Computed values

[DFT-HSE06] V6CN5 (space group Amm2): average volume per atom = 9 Å3/atom
[DFT-PBEsol] Ta3Sn (space group Pm-3n), under biaxial strain of -2.4% in the (001) plane: average volume per atom = 18 Å3/atom; vs observed: unstrained Ta3Sn (Pm-3n): volume 18.36 Å³/atom (diffraction)
[r2SCAN+rVV10] Li8Po3Te (space group Pm-3m): average volume per atom = 24 Å3/atom
[PET-OMat-S (machine-learned potential)] SrAg2PtGe (space group I4mm): average volume per atom = 22 Å3/atom
[DFT-HSE06] NbPt2 (space group Fd-3m): average volume per atom = 16 Å3/atom; vs observed: NbPt2 (Immm): volume 15.60 Å³/atom (diffraction)
[PET-OMAD-S (machine-learned potential)] BaSr2CaSe4 (space group Cmmm), -1.5% biaxial strain in the (010) plane: average volume per atom = 29 Å3/atom
[r2SCAN+SOC] La6AsP3Se2 (space group C2), +2.4% biaxial strain in the (100) plane: average volume per atom = 29 Å3/atom
[r2SCAN+rVV10] Lu2CrAuC (space group P4/mmm), P = 4 GPa: average volume per atom = 17 Å3/atom